First-principles data

Q: What does r2SCAN meta-GGA give for BaCoGa6 in P4/mmm (at 10 GPa)?
A: The volume is 17.2 Å³ per atom.

Task: estimate the MACE-MPA-0 (machine-learned potential) result for InAl3Sb2As2 in R3m (-1.5% biaxial strain in the (0001) plane).
Answer: volume 27.2 Å³ per atom

Q: What does DFT (PBEsol) give for ZrMnGe in I4/mmm, #139?
A: The volume is 15.9 Å³ per atom.

Q: What does r2SCAN meta-GGA give for ScCr₄C₄ in I4/m, #87 (at 2 GPa)?
A: The volume is 10.2 Å³ per atom.

Q: What does r2SCAN meta-GGA give for In₃Al₂BP₆ in P3m1, #156 (at 3 GPa)?
A: The volume is 20.9 Å³ per atom.

Q: What does MACE-MPA-0+D3(BJ) (machine-learned potential) give for Ba₃SiSe in Imma, #74?
A: The volume is 41.9 Å³ per atom.

Q: What does MACE-MPA-0 (machine-learned potential) give for D022 tantalum trialuminide?
A: The volume is 15.3 Å³ per atom.
Experimentally, TaAl3 (I4/mmm) has a volume of 15.75 Å³/atom (293 K, diffraction).

Task: estimate the r2SCAN meta-GGA result for SrCd2YTe4 in Imma (Imma order with 46% unlike pairs).
Answer: volume 32.2 Å³ per atom

Task: estimate the DFT (PBEsol) result for D022 Pd₃In.
Answer: volume 15.6 Å³ per atom

Task: estimate the DFT (PBEsol) result for PTeSe₃ in P2₁/m, #11 (at 6 GPa).
Answer: volume 20.6 Å³ per atom

Q: What does r2SCAN meta-GGA give for In₅Sn₂ in C2/m, #12?
A: The volume is 26.7 Å³ per atom.

Task: estimate the PBE+U result for V₄Zn₂O₉ in P1, #1.
Answer: volume 10.7 Å³ per atom